Calculated properties

| formula | space group | system | method | remark | atomic volume [Å^3/atom] | experimental value |
|---|---|---|---|---|---|---|
| Ag2PdO2 | Immm | +3.6% biaxial strain in the (001) plane | MACE-MPA-0 (machine-learned potential) | - | 14.7 | unstrained Ag2PdO2 (Immm): volume = 13.56 Å³/atom (diffraction) |
| InBNAs | P-6m2, No. 187 | at a pressure of 0.5 GPa | PBE+D4 | - | 18.1 | - |
| GaBNSb | Pmn2_1, No. 31 | - | PET-MAD-S 1.6 (machine-learned potential) | - | 14.8 | - |
| Sc4Sb2O | I4/mmm | - | PBE | - | 20.2 | - |
| HgCdSeTe | P3m1, No. 156 | -2% biaxial strain parallel to (0001) | TPSS | - | 32.6 | - |
| KRbBrI | P4/mmm, No. 123 | +1.2% biaxial strain parallel to (001) | PET-OMAD-S (machine-learned potential) | - | 42.8 | - |
| GeSi2N4 | Pm | -2.4% biaxial strain in the (100) plane | PET-OMAD-S (machine-learned potential) | - | 10.8 | - |
| Sb2MnFeO6 | R3, No. 146 | - | PET-OMat-S (machine-learned potential) | not the ground state | 13.6 | - |
| ReMo2NbS8 | P3m1, No. 156 | -1.5% biaxial strain parallel to (0001) | rev-vdW-DF2 | - | 17.6 | - |
| W2Mo2BP | P21 | +1% uniaxial strain along [100] | PBEsol | - | 13.9 | - |
| Ti5Zr3Si8 | Pmm2, No. 25 | at a pressure of 2 GPa | PBE | - | 15.9 | - |
| MoWN2 | P-3m1, No. 164 | - | SevenNet-0 (machine-learned potential) | - | 10.3 | - |